compound  symmetry  case  functional  remark  result  expt.
trigonal Hf₆In₂N (hafnium indium nitride)  P-3m1  (0001)-oriented surface, 10.2 Å film  rev-vdW-DF2  doubtful: it includes the strain energy of another functional's geometry  surface energy per unit area 2.0 J m⁻²  -
tetragonal Ti-Mn-Ga compound TiMn₂Ga₅  I4/mmm  -  PBEsol+DMFT  -  largest local d moment surviving at long times in the paramagnet 2.386 Bohr magnetons; maximum short-time (τ = 0) d-shell moment 2.858 Bohr magnetons  -
tetragonal Co-Ag-Al compound CoAg₂Al₂  I4mm  -  r²SCAN  -  density of electronic states g(E) within roughly 0.4 eV on either side of the Fermi level 0.376 states/eV per atom; spin polarization ratio near the Fermi energy -21.50 %; max. atomic spin moment m_s 1.252 Bohr magnetons  -
Ba2ZrTiO6  Fm-3m  Nb substituting for Zr, 1 in 4  N12  doubtful: it includes the strain energy of another functional's geometry  energy of substitution 2.0 eV  -
orthorhombic ZrSnTe₄ (zirconium tin telluride)  Imma  neutral Vac(Sn) defect, 24-atom cell  r2SCAN-L  -  density of electronic states g(E) within roughly 0.4 eV on either side of the Fermi level 0.628 states/eV per atom  -
rhombohedral V-W compound V₄W  R-3m  -  PET-OMat-S (machine-learned potential)  -  V/N 14 Å^3/atom  -
tetragonal Na₂PdH₄ (sodium palladium hydride)  I4/mmm  (100)-oriented surface, 13.1 Å film  LDA  -  valence band maximum below the vacuum level 5.9 eV  -
monoclinic Pb₃S₂Se  P2₁/m  (010)-oriented surface, 4.2 Å film  r²SCAN  -  valence band maximum below the vacuum level 5.0 eV  -
SrAg2GeS4  I222  (001) surface, 3.8 Å film  optB88-vdW  -  theoretical bandgap energy 1.7 eV  bulk SrAg2GeS4 (tetragonal Ag2BaGeS4 type, I-42m): band gap = 1.73 eV (powder, diffuse reflectance)
monoclinic MgY₂ZrO₆ (magnesium yttrium zirconium oxide)  P2₁/c  neutral Vac(O) defect (site 3 of 3), 40-atom cell, from the pure elements  r²SCAN  -  ΔE_f 7.1 eV  -
Pd2Cu7  P-31m  (10-10) surface, 7.8 Å film  GGA-PBEsol  -  surface energy per unit area 1.9 J m⁻²  -
tetragonal Sc₂CoAl₄Ge₂ (scandium cobalt aluminum germanide)  I4/mmm  -  r²SCAN  -  lattice constant a 4.013 Å; c-axis lattice parameter 18.77 Å  -